DFT results

When Ba2SnPbO6 [Fm-3m] ((001) in-plane biaxial strain of -1%) is calculated with PBE (remark: without LO-TO splitting), the highest zone-center phonon is 687 cm⁻¹. When GeBi2SeTe3 [Imm2] is calculated with PET-OMat-S (machine-learned potential) (remark: without LO-TO splitting), the highest zone-center phonon is 222 cm⁻¹. In experiments on BeSe (F-43m), the highest zone-centre phonon is 501 cm⁻¹ (film, Raman scattering). We ran LDA on zinc-blende BeSe [F-43m] (remark: without LO-TO splitting) and found that its highest zone-center phonon is 523 cm⁻¹. Experimentally, unstrained BP (zinc blende, F-43m) has a highest zone-centre phonon of 794 cm⁻¹ (300 K, Raman scattering). We ran PET-OMat-S (machine-learned potential) on zincblende BP [F-43m] (uniaxial [111] strain of +3%) (remark: without LO-TO splitting) and found that its highest zone-center phonon is 791 cm⁻¹.